Experimentally, LaPdIn2 (Cmcm) has a volume of 23.24 Å³/atom (diffraction).
Q: What does SevenNet-0 (machine-learned potential) give for LaPdIn2 (space group Cmcm) (remark: doubtful: it relaxed to a cell whose proportions differ from the given one's by over 8%)?
A: The volume is 24.4 Å³/atom.

Task: estimate the WC result for the (10-10) surface plane of PtAgBi2 (space group No. 164) (11.5 Å thick).
Answer: density of states within about 0.2 eV of the Fermi level 0.426 states/eV per atom